Computed values

We ran PBEsol on In3GaN4 (space group Pm) (+2% biaxial strain in the (010) plane) and found that its calculated band gap is 0.00 eV.

We ran rSCAN on palladium (Pd) (space group Fm-3m) and found that its calculated band gap is 0.00 eV. When it is measured, the band gap is 0 eV (a metal, no gap).

When GeTeO4 (space group Cmmm) (under 20 GPa) is calculated with PBE+SOC, the calculated band gap is 0.22 eV.

We ran GFN1-xTB (tight binding) on GeSi2 (space group P3m1) (uniaxial [0001] strain of -1%) and found that its calculated band gap is 0.33 eV.

We ran r2SCAN on Fe5Co4Pd (space group P4/mmm) and found that its calculated band gap is 0.00 eV.

When Y3TaO7 (space group Cmme) is calculated with PBE, the calculated band gap is 2.11 eV.

We ran mBJ on CaIn2ZrO6 (space group R32) and found that its calculated band gap is 4.11 eV.

We ran HSE06+D4 on Al2Ga3N5 (space group R3m) and found that its calculated band gap is 3.61 eV. Experimentally, Al0.4Ga0.6N (alloy, wurtzite, P63mc) has a band gap of 4.22 eV (film, 295 K, optical transmission).

We ran HSE06@PBE on zinc telluride (ZnTe) (space group P6422) and found that its calculated band gap is 1.28 eV. In the lab, ZnTe (F-43m) shows a band gap of 2.26 eV (bulk).

We ran GW (G0W0 from PBE) on KLiAu2S2 (space group Amm2) ((001)-plane biaxial strain: +0.8%) and found that its calculated band gap is 2.88 eV.

We ran HSE06@PBE on PbSO3 (space group P21/m) (remark: doubtful: the step to a band edge, which was taken from another method's bands, may not hold here) and found that its calculated band gap is 4.43 eV.

When HgCoOSe (space group P3m1) is calculated with PBEsol (remark: not the ground state), the calculated band gap is 0.00 eV.